Calculated properties

When a neutral B monovacancy (V_B) (site 2 of 3) in monoclinic Al2B5N7 (Cm) (42-site supercell) is calculated with r2SCAN+rVV10, the net magnetic moment of the simulation cell (spin only) is 1 μB and the largest single-site spin moment (m_max) is 0.562 μB.
We ran r2SCAN+rVV10 on a Co atom occupying a Ni lattice site (Co_Ni) in rhombohedral NiPdF6 (R-3) (1/4 substitution) and found that its computed largest gap near EF is 0.665 eV and its computed highest occupied to lowest unoccupied eigenvalue gap is 0.665 eV.
We ran MGGAC on a neutral Sn monovacancy (V_Sn) (4-fold site) in tetragonal Sn3ZnRh4Sr2 (P-4m2) (30-site supercell) and found that its density of states within about 0.4 eV of the Fermi energy is 0.434 states/eV per atom.
We ran DFT-r2SCAN on a Sn atom occupying an In lattice site (Sn_In) in tetragonal InSrBa2 (P4/mmm) (dopant: Sn, 10%) (remark: doubtful: the k-mesh, or the interpolation on it, may be too coarse) and found that its cell length a is 4.347 Å, its length of lattice vector c is 10.64 Å and its ΔV_atom/V_atom is -0.233 %.
We ran r2SCAN+SOC on a (110)-oriented cubic InAuSb surface (F-43m) (11.8 Å thick film) and found that its computed bandgap energy is 0.00 eV.
When the (11-20) surface of BiInF6 (R-3) (11.7 Å film) is calculated with BEEF-vdW, the electron affinity χ is 4.61 eV.
When orthorhombic SnHgCu2S4 (Fmm2) is calculated with DFT (LDA), the computed bandgap energy is 0.00 eV. As measured, SnHgCu2S4 (I-42m) has an optical gap of 0.9 eV (at an unstated temperature).
We ran SevenNet-l3i5+D3(BJ) (machine-learned potential) on rhombohedral InSbSeTe2 (R-3m) and found that its shear modulus (VRH average) is 13.26 GPa, its E_VRH is 35.78 GPa, its stiffness matrix element C11 is 60.06 GPa, its stiffness matrix element C12 is 35.13 GPa, its stiffness matrix element C13 is 30.87 GPa and its stiffness matrix element C33 is 46.41 GPa.
We ran DFT-r2SCAN on a (010)-oriented monoclinic Pt2CoFe surface (Cm) (6.7 Å thick film) and found that its density of states within about 0.2 eV of the Fermi energy is 0.613 states/eV per atom, its spin polarization near EF is -51.39 % and its largest single-site spin moment (m_max) is 3.312 μB.
We ran DFT-r2SCAN on Na substituting for Fe (next to 4 Fe and 4 Si) in Fe3Si (Fm-3m) (1 in 24) and found that its cell length a is 5.682 Å, its avg. dopant–NN distance (8 neighbors) is 2.589 Å and its ΔV_atom/V_atom is 3.282 %.
We ran DFT-HSE06 on Al substituting for Sb in rhombohedral Sb (R-3m) (1 in 32) and found that its substitutional energy is 0.23 eV.
We ran r2SCAN+rVV10 on the (010) surface of Sc2NO (C2/c) (12.5 Å film) and found that its density of states within about 0.2 eV of the Fermi energy is 0.397 states/eV per atom.
We ran HSE06+D3 on monoclinic TeSe3O8 (Pm) and found that its crystal density is 4.543 g/cm³, its average distance from each atom to its closest neighbor is 1.704 Å, its cell length a is 4.520 Å, its lattice parameter b is 5.117 Å, its interaxial angle β in the conventional cell is 90.49 deg and its average distance from Se to its 3 nearest neighbors is 1.730 Å.
We ran DFT-PBEsol on the (100) surface of SrMgPtGa2 (Imm2) (4.4 Å film) and found that its E_surf is 0.90 J/m^2.
We ran r2SCAN+D3(BJ) on monoclinic SnV2HfS8 (Pm) and found that its formation energy from the elements is -1.11 eV/atom.
When a Ca atom occupying a Sr lattice site (Ca_Sr) (site 1 of 2) in tetragonal Ti4Sr3BaO12 (P4/mmm) (1/6 substitution) is calculated with DFT-r2SCAN, the computed largest gap near EF is 2.224 eV and the computed highest occupied to lowest unoccupied eigenvalue gap is 2.224 eV. When Ba0.25Sr0.75TiO3 (alloy, Pm-3m) is measured, the band gap is 3.4 eV (film, UV-vis spectrophotometry).
We ran DFT-r2SCAN on a Se atom occupying a Br lattice site (Se_Br) (next to 3 Pb) in a sheet of Pb2CaBr6 (1/18 substitution) and found that its electron affinity χ is 6.41 eV.
We ran MACE-MPA-0 (machine-learned potential) on K4AuCuP2 (C2/m) and found that its θD from the mean sound velocity is 184.2 K.
When tetragonal Ni6SiSb (P4/mmm) is calculated with DFT-PBEsol, the density of states within about 0.4 eV of the Fermi energy is 0.633 states/eV per atom.
We ran DFT-HSE06 on a Co atom occupying a Ni lattice site (Co_Ni) in tetragonal SnNiBaGe2 (I4mm) (1/5 substitution) and found that its substitutional energy is 1.16 eV.
When a Ti atom occupying a Ru lattice site (Ti_Ru) in rhombohedral RuBiF6 (R-3) (1/4 substitution) is calculated with r2SCAN+D3(BJ)-ATM (remark: doubtful: the moment doesn't fit the electron count, so bands are partly filled on this k-mesh), the net magnetic moment of the simulation cell (spin only) is 2.918 μB and the largest single-site spin moment (m_max) is 0.602 μB.
We ran HISS on a neutral Nb monovacancy (V_Nb) in hexagonal PtNbGe (P-6m2) (36-site supercell) and found that its density of states within about 0.4 eV of the Fermi energy is 0.392 states/eV per atom.
We ran DFT-PBEsol on a neutral Hf monovacancy (V_Hf) in orthorhombic Ni2TiHfSi2 (Pmn21) (24-atom supercell, referenced to the pure elements) and found that its energy of formation is 4.13 eV.
When a (010)-oriented monoclinic Nb3Ti2N5 surface (C2/m) (4.3 Å thick film) is calculated with DFT-r2SCAN, the E_vac − EF is 2.83 eV.